formula & symmetry & functional & bulk modulus [GPa] & lab value \\
\hline
InGaAl2O6 & R3 & MACE-MPA-0+D3(BJ) (machine-learned potential) & 207 & - \\
barium tantalum sulfide (BaTaS3) & P6_3/mmc & PBEsol & 57 & - \\
Co3Pd2Ni2 intermetallic & R3m & PET-OMat-S (machine-learned potential) & 186 & - \\
cuprite (Cu2O) & - & PBE & 112 & bulk modulus = 105 GPa \\
Lu4As3P & Pm-3m & PBEsol & 90 & - \\
aluminum indium oxide (AlInO3) & R3c & PBEsol & 181 & - \\
scandium aluminum oxide (ScAl3O6) & R3 & r2SCAN & 228 & - \\
HfNbO4 & P-4m2 & PBEsol & 212 & - \\
CdSiN2 & P3m1 & SevenNet-l3i5 (machine-learned potential) & 138 & - \\
Sn5S2Se2Te & R-3m & PET-OMat-S (machine-learned potential) & 48 & - \\
Bi2O2Te & I4/mmm & CHGNet 0.3.0 (machine-learned potential) & 71 & - \\
InBPAs & Pm & MACE-MPA-0 (machine-learned potential) & 71 & - \\
Mg4GeSiO8 & F-43m & PBEsol & 176 & - \\
Y4PO4Cl & P2/m & MACE-MPA-0 (machine-learned potential) & 94 & - \\
fcc Co & - & PBEsol & 246 & bulk modulus = 182 GPa (300 K) \\
Cs5Cl3Br2 & Immm & PET-OMat-S (machine-learned potential) & 12 & - \\